{"formula": "wurtzite BeO", "xc": "DFT-PBEsol", "shear modulus (Hill average) [GPa]": 154.1, "Young's modulus (Hill average) [GPa]": 373.9, "elastic constant C11 [GPa]": 435.9, "elastic constant C12 [GPa]": 125.4, "elastic constant C13 [GPa]": 89.32, "measured": "shear modulus 161.8 GPa (polycrystal, 298 K), Young's modulus 345 GPa (sintered ceramic), C11 460.6 GPa (wurtzite, 298 K, ultrasonic), C12 126.5 GPa (bromellite, single crystal), C13 88.48 GPa (single crystal, 300 K)"}
{"formula": "tetragonal La2ScGaO6", "sg": "P4/mmm, No. 123", "xc": "DFT-PBEsol", "remark": "doubtful: it includes the strain energy of another functional's geometry", "energy of formation [eV/atom]": -3.19}
{"formula": "rock-salt ZrN", "sg": "Fm-3m, No. 225", "xc": "PET-OMAD-S (machine-learned potential)", "volume [Å³/atom]": 11.8, "measured": "volume 11.99 Å³/atom (diffraction)"}
{"formula": "InGa2Sb3", "sg": "I-4m2", "case": "+2.4% biaxial strain in the (100) plane", "xc": "DFT-r2SCAN", "lowest optical phonon at the zone centre (negative if imaginary) [cm⁻¹]": 44.44}
{"formula": "rhombohedral SrFe2HfO6", "sg": "R3, No. 146", "case": "+2% biaxial strain parallel to (0001)", "xc": "MACE-MPA-0 (machine-learned potential)", "energy relative to the unstrained cell [meV/atom]": 8.965, "mean in-plane stress, positive in tension [GPa]": 5.817}
{"formula": "wurtzite BeSe", "sg": "P6_3mc, No. 186", "xc": "SCAN", "volume [Å³/atom]": 17.2}
{"formula": "VFeC", "sg": "P3m1", "case": "+1.6% uniaxial strain along [0001]", "xc": "DFT-PBEsol", "volume [Å³/atom]": 9.9}
{"formula": "NaAgCl2", "sg": "R-3m", "xc": "DFT-PBE", "volume [Å³/atom]": 22.7}
{"formula": "Cu3Au-type TiPt3", "xc": "DFT (LDA)", "remark": "doubtful: the average over energy may be far from the value at the Fermi level itself, and can even change the other way", "density of states within about 0.2 eV of the Fermi level [states/eV per atom]": 0.423}
{"formula": "tetragonal HfZr2O6", "sg": "I4/mmm, No. 139", "case": "at 12 gigapascals", "xc": "MACE-MPA-0+D3(BJ) (machine-learned potential)", "volume [Å³/atom]": 10.6}
{"formula": "PbSi3C2Ge2", "sg": "R3m", "xc": "GFN1-xTB (tight binding)", "density of states within about 0.2 eV of the Fermi level [states/eV per atom]": 0.205}
{"formula": "trigonal TiPbS2Se2", "sg": "P3m1, No. 156", "case": "with the lattice vectors of TiSnS2Se2", "xc": "rev-vdW-DF2", "density of states within about 0.2 eV of the Fermi level [states/eV per atom]": 0.348}
{"formula": "monoclinic HfSi2O6", "sg": "C2, No. 5", "xc": "DFT-PBEsol", "volume [Å³/atom]": 15.5}
{"formula": "trigonal Ba3SrTa2O9", "sg": "P-3m1, No. 164", "xc": "SevenNet-0 (machine-learned potential)", "energy of formation [eV/atom]": -3.03}
{"formula": "rhombohedral ordered Hf0.5Ti0.5C", "sg": "R-3m, No. 166", "xc": "SevenNet-l3i5 (machine-learned potential)", "energy of formation [eV/atom]": -0.91}
{"formula": "orthorhombic ordered Hf0.25Ti0.75O2", "sg": "C222, No. 21", "case": "uniaxial strain ε = +0.75% along [100]", "xc": "SCAN", "remark": "doubtful", "hole mass (harmonic mean over directions) [m_e]": 2.326}
{"formula": "antiperovskite Sr3PbO", "sg": "Pm-3m, No. 221", "xc": "vdW-DF-cx", "volume [Å³/atom]": 27.0, "measured": "volume 27.32 Å³/atom (diffraction)"}
{"formula": "orthorhombic Co3Ni2Cu3Al8", "sg": "Pmm2, No. 25", "xc": "DFT-PBEsol", "volume [Å³/atom]": 12.0}
{"formula": "rutile GeO2", "sg": "P4_2/mnm, No. 136", "case": "at 9 gigapascals", "xc": "HSE06@PBE", "calculated band gap [eV]": 3.92, "measured": "GeO2 (rutile, P42/mnm) at ambient pressure: band gap 4.68 eV (10 K, optical absorption)"}
{"formula": "In3Ga4As7", "sg": "R3m", "xc": "DFT-PBEsol", "energy of formation [eV/atom]": -0.23}
{"formula": "tetragonal Sr2TiRuO6", "sg": "P4/mbm, No. 127", "xc": "MACE-MPA-0 (machine-learned potential)", "bulk modulus [GPa]": 159}
{"formula": "cubic CdS", "sg": "F-43m, No. 216", "case": "with the lattice vectors of CdSe", "xc": "DFT-PBEsol", "calculated smallest direct gap [eV]": 0.731, "measured": "unstrained CdS (P63mc): band gap 2.53 eV (298 K)"}
{"formula": "Mg5Zn2O7", "sg": "C2/m", "xc": "DFT-PBE", "lowest optical phonon at the zone centre (negative if imaginary) [cm⁻¹]": 126.6}
{"formula": "t-HfO2", "xc": "DFT-PBE", "remark": "doubtful", "shear modulus (Hill average) [GPa]": 48.22, "Young's modulus (Hill average) [GPa]": 132.8, "Poisson's ratio (Hill average)": 0.377, "measured": "HfO2 (P21/c): shear modulus 109.2 GPa (powder, sonic resonance at room temperature); HfO2 (monoclinic, P21/c): Young's modulus 240 GPa (298 K); HfO2 (phase not stated): Poisson's ratio 0.2"}
{"formula": "spinel CuGa2O4", "sg": "Fd-3m, No. 227", "xc": "DFT-PBEsol", "volume [Å³/atom]": 10.4}
{"formula": "orthorhombic Pb3HfTi2Se9", "sg": "Cmmm, No. 65", "xc": "DFT-r2SCAN", "volume [Å³/atom]": 26.9}
{"formula": "orthorhombic ordered In0.25Al0.75P0.5As0.5", "sg": "Pmm2, No. 25", "case": "uniaxial strain ε = -0.8% along [100]", "xc": "MACE-MPA-0 (machine-learned potential)", "volume [Å³/atom]": 23.2}
{"formula": "rhombohedral ordered MgGe0.5Si0.5O3", "sg": "R3, No. 146", "xc": "DFT-PBE", "calculated band gap [eV]": 4.67}
{"formula": "ordered GaSe0.5S0.5", "case": "nanosheet", "xc": "DFT-r2SCAN", "electron affinity [eV]": 3.66}
{"formula": "hexagonal NbReS2Se2", "sg": "P-6m2, No. 187", "case": "+1.5% biaxial strain parallel to (0001)", "xc": "r²SCAN+D3(BJ)", "volume [Å³/atom]": 20.5}
{"formula": "Cd3ZnSeTe3", "sg": "R3m", "xc": "PET-MAD-S 1.6 (machine-learned potential)", "energy of formation [eV/atom]": -0.62}
{"formula": "rhombohedral Ti5Al2C3", "sg": "R-3m, No. 166", "case": "uniaxial strain ε = +1% along [1-100]", "xc": "DFT-PBEsol", "volume [Å³/atom]": 13.0}